Calculated properties

FeRb3O4 (I4/mmm) / hybrid DFT (HSE06) / largest single-site spin moment (m_max): 3.178 μB
InMn2Rh3 (P4/mmm) / LAK / magnetization M: 1.5 μ_B/atom
GeSi5 (C222), +1.5% biaxial strain in the (001) plane / hybrid DFT (HSE06) / lattice parameter along the a axis: 5.550 Å / lattice parameter b: 16.65 Å / c: 5.408 Å / volumetric mass density: 2.831 g/cm3 / average nearest-neighbor distance ⟨dNN⟩: 2.376 Å / min. Ge–1NN distance: 2.407 Å
Al2SnO4 (Cmcm) / PBEsol+D3 / orientationally averaged effective hole mass (harmonic average): 0.629 m₀
TlKI2 (R-3m) / vdW-DF-cx / orientationally averaged effective hole mass (harmonic average): 0.993 m₀
NiRh2Se6 (C2/m) / optPBE-vdW / mean density of states in a window of roughly ±0.2 eV centred on EF: 0.414 states/eV per atom
AgGdMg2 (I4/mmm) / DFT (r2SCAN) / mean density of states in a window of roughly ±0.4 eV centred on EF: 0.448 states/eV per atom / Hill-averaged shear modulus GH: 20.13 GPa / E_VRH: 53.22 GPa / largest single-site spin moment (m_max): 7.467 μB / ν_VRH: 0.322 / polycrystalline longitudinal elastic wave velocity vl: 3.600 km s⁻¹
Sn2Zn2Sr (P21/m) / DFT (LDA) (remark: doubtful: it includes the strain energy of another functional's geometry) / enthalpy of formation: -0.4 eV atom⁻¹
CoPtZrHf (F-43m) / DFT (r2SCAN) / magnetization M: 0.3 μ_B/atom
InSb5Te9 (P3m1) / PET-OMAD-S+D3(BJ) (machine-learned potential) / enthalpy of formation: -0.1 eV atom⁻¹
GaIn5As4Sb2 (Pmm2) / DFT (r2SCAN) / V/N: 30 A^3/atom
HgN2 (C2/m), at 0.5 GPa / DFT-PBEsol / lattice parameter along the a axis: 3.353 Å / lattice parameter b: 5.574 Å / c: 7.261 Å / volumetric mass density: 5.615 g/cm3 / average nearest-neighbor distance ⟨dNN⟩: 1.819 Å / min. Hg–1NN distance: 3.253 Å
C5H5N3O (P-1), under an applied pressure of 4 GPa / vdW-DF3-opt1 / V/N: 8 A^3/atom [expt.: C5H5N3O (P-1) at ambient pressure: volume 9.55 Å³/atom (10 K, diffraction)]
Mo10B4AsP (I422), -2% [100] uniaxial strain / DFT-PBEsol / calculated Eg: 0.0 eV
AuMgF5 (P-1) / DFT-PBEsol / bulk elastic modulus: 34 GPa
Ga2IBr (C2/m), -2.4% biaxial strain in the (001) plane, other dimensions held / PET-MAD-S 1.6+D3(BJ) (machine-learned potential) / E_strain: 7.415 meV/atom / average in-plane stress (tensile positive): -1.541 GPa